GGA-PBEsol run on Ti₃TaSi₄ (Pmmm), ε_[001] = -2.4%, uniaxial finished: lattice constant a = 3.597 Å, lattice constant b = 4.357 Å, lattice constant c = 7.374 Å, density = 6.278 g/cm³, mean distance to the nearest neighbour = 2.567 Å, shortest distance from Ta to its first shell of neighbours = 2.604 Å
PET-OMAD-S (machine-learned potential) run on HgZnGaP₂ (P2/m) finished: lowest optical phonon at the zone centre (negative if imaginary) = -42.14 cm⁻¹
rigid-ion Morse (force field) run on Ni4TiSnO8 (F-43m) (remark: not the ground state) finished: volume = 11.0 Å³/atom
GGA-PBE run on MgCdZn₂O₄ (Cm) finished: volume = 13.4 Å³/atom
AM05 run on full-Heusler MnRh₂Ge (remark: without LO-TO splitting) finished: highest zone-center phonon frequency = 248 cm-1
r²SCAN run on Fe₂PtNi (I4/mmm) finished: net magnetic moment = 1.73 μB/atom
GGA-PBE run on MgSO₄ (I4̄) finished: volume = 17.8 Å³/atom; vs experiment: MgSO4 (Pnma): volume = 11.39 Å³/atom (300 K, diffraction)
GGA-PBEsol run on cubic CdF₂ finished: hole mass (harmonic mean over directions) = 2.760 m_e
PET-OMat-S (machine-learned potential) run on SnGeO₄ (P4̄2₁m), shear strain of +3.38% between the [100] and [001] directions finished: energy relative to the unstrained cell = 3.902 meV/atom, shear stress = 3.304 GPa
r²SCAN run on LiNiO₂ (C2/m) finished: computed band gap = 0.00 eV; vs experiment: LiNiO2 (R-3m): band gap = 0.4 eV (powder)
GGA-PBEsol run on RbAlPBr (Cc), +1% biaxial strain in the (100) plane (remark: doubtful) finished: hole mass (harmonic mean over directions) = 2.094 m_e
GGA-PBEsol run on Nb₂Mo (Fmmm) (remark: without LO-TO splitting) finished: highest zone-center phonon frequency = 213 cm-1